Within DFT (r2SCAN), Lu3 O16 Tl1 V4 [P-4m2, #115] is found to have a crystallographic density D<sub>x</sub> of 6.39 g/cm^3, a formation energy with respect to competing phases of 14 meV/atom and a cohesive energy (E<sub>coh</sub>) of 6.15 eV per atom.

Within DFT (r2SCAN), the N12 Ni11 Y1 Zr36 (010) surface [Pmm2, #25] (no spin) is found to have a surface energy of 1.96 J/m².

Within r2SCANh, Mg2HgAs2 [Ibca] is found to have a volume per atom of 24.4 Å³ per atom.

Within DFT (r2SCAN), Ni3 Pd9 Ti4 [Amm2, #38] is found to have a crystallographic density D<sub>x</sub> of 9.85 g/cm^3, a formation energy with respect to competing phases of 32 meV/atom, a cohesive energy (E<sub>coh</sub>) of 4.93 eV per atom and a DOS at E<sub>F</sub> of 0.26 per eV per atom.

Within HSE06+D3, chalcopyrite CuBSe<sub>2</sub> is found to have an E<sub>form</sub> of -0.24 eV per atom.

Bi1 Te2 Th1 Y1 [R3m, #160] was studied in r2SCAN+D4, where its E<sub>form</sub> equals -1.25 eV per atom.

B2 S3 [P-62c, #190] was studied in optB86b-vdW, where its crystallographic density D<sub>x</sub> equals 1.84 g/cm^3. Measurements on B2 S3 (monoclinic, P21/c) find a density of 1.93 g/cm³.

ordered Ba<sub>0.75</sub>Sr<sub>0.25</sub>Ag<sub>2</sub>SiS<sub>4</sub> [F222, #22] was studied in a fit to the RPA's screening (on r2SCAN's bands), where its screening parameter μ equals 1.28 Å⁻¹.

Within DFT (r2SCAN), Fe3RuPd12 [P4/mmm] is found to have a crystallographic density D<sub>x</sub> of 11.03 g/cm^3, a formation energy with respect to competing phases of 58 meV/atom, a cohesive energy (E<sub>coh</sub>) of 4.42 eV per atom and a DOS at E<sub>F</sub> of 0.49 per eV per atom.

Within DFT (PBEsol), Cs3 Pt2 Se4 [C2/c, #15] is found to have a net magnetization of 0.00 μB per atom.

O6 Sn5 [P2<sub>1</sub>/c, #14] was studied in r2SCAN+rVV10 (on a learned potential's structures, which DFT didn't relax again where its forces were small, with any size correction from that potential's own relaxations), where its V_O hopping barrier E<sub>mig</sub> for the easiest percolating pathway equals 0.75 eV.

Within PET-MAD, on structures that it relaxed and DFT didn't, the Fe1 Ge3 Ru1 (112) surface [P-4c2, #116] (remark: on (112), with the saddle 0.66 eV below the gas) is found to have a MLIP activation barrier E<sub>a</sub> for H<sub>2</sub> dissociation from the gas phase at MLIP-optimized geometries of 0.00 eV.

the Heusler Co<sub>2</sub>MnSb (311) surface was studied in DFT (r2SCAN), where its surface energy equals 1.86 J/m².

the Ge1 Mn5 Si2 (100) surface [Cmcm, #63] was studied in DFT (r2SCAN), where its surface energy equals 1.60 J/m².

F on the O site in Be7 Li8 O12 Zn1 [P1, #1] was studied in the study of a defect in HSE06 (with r2SCAN's lattice and size correction), where its dopant donor ionisation energy from the conduction-band edge calculated with HSE06 equals 2.02 eV, its E<sub>A</sub> − E<sub>VBM</sub> of the defect (HSE06) equals 4.63 eV and its HSE06 depth of the defect's deepest level from the nearer band edge equals 2.02 eV.

Within r2SCAN+rVV10, the Ir1 Pr1 Te1 (100) surface [F-43m, #216] is found to have a surface energy of 1.10 J/m².

C1 Nd1 Y1 [R-3m, #166] was studied in rev-vdW-DF2, with faces that a learned potential relaxed and DFT didn't, where its E<sub>form</sub> of a 5 nm particle from MLFF-relaxed slabs not re-relaxed in DFT equals -0.054 eV per atom.

Within DFT (r2SCAN), Zr3NbO [Pm-3m] is found to have a G-modulus of 65 GPa and a Young's modulus E of 170 GPa.

the O1 Pa3 (101) surface [Immm, #71] was studied in DFT (r2SCAN), where its surface energy equals 1.43 J/m².

Pt3PbSn5 [Imm2] was studied in DFT (r2SCAN), where its crystallographic density D<sub>x</sub> equals 11.03 g/cm^3, its formation energy with respect to competing phases equals 33 meV/atom, its cohesive energy (E<sub>coh</sub>) equals 4.42 eV per atom and its DOS at E<sub>F</sub> equals 0.33 per eV per atom.

The (30-1) surface of Be2Si2SbAs3 [C2] was studied in DFT (r2SCAN), where its surface energy equals 0.98 J/m².

InIr(BO3)2 [R-3] was studied in DFT (r2SCAN), where its G-modulus equals 85 GPa and its Young's modulus E equals 223 GPa.

ScInAl2O6 [P21/m] was studied in DFT (r2SCAN), where its crystallographic density D<sub>x</sub> equals 5.40 g/cm^3, its formation energy with respect to competing phases equals 36 meV/atom and its cohesive energy (E<sub>coh</sub>) equals 6.10 eV per atom.

marcasite LiO<sub>2</sub> [Pnnm, #58] was studied in hybrid DFT (HSE06), where its calculated minimum direct band gap equals 2.36 eV.

Co4 Ni5 Pt9 [Cmmm, #65] was studied in DFT (r2SCAN), where its crystallographic density D<sub>x</sub> equals 15.95 g/cm^3, its formation energy with respect to competing phases equals 17 meV/atom, its cohesive energy (E<sub>coh</sub>) equals 5.31 eV per atom and its DOS at E<sub>F</sub> equals 0.91 per eV per atom.

Within r2SCAN+rVV10, Ge1 Te1 [Pnma, #62] is found to have a volume per atom of 28.4 Å³ per atom. When Ge1 Te1 (Fm-3m) is measured, the volume is 27.16 Å³/atom (diffraction).

B8 Hg1 Ti5 [P-6m2, #187] was studied in DFT (r2SCAN), where its volume per atom equals 10.0 Å³ per atom.

Within DFT (r2SCAN), Be4 Pd1 Zn1 [Pmma, #51] is found to have an E<sub>form</sub> of -0.29 eV per atom.

Within DFT (r2SCAN), the Ba4 Cu1 Si19 Zn3 (01-11) surface [R3c, #161] is found to have a surface energy of 0.97 J/m².

Within DFT (r2SCAN), the Fe7 Mn2 Si3 (10-2) surface [P2<sub>1</sub>/m, #11] is found to have a surface energy of 1.91 J/m².

Cd1 Na2 Te2 [Ibam, #72] was studied in r2SCAN+rVV10, where its E<sub>form</sub> equals -0.86 eV per atom.

Fe2Ge2Si [P4/mmm] was studied in DFT (r2SCAN), where its volume per atom equals 12.5 Å³ per atom.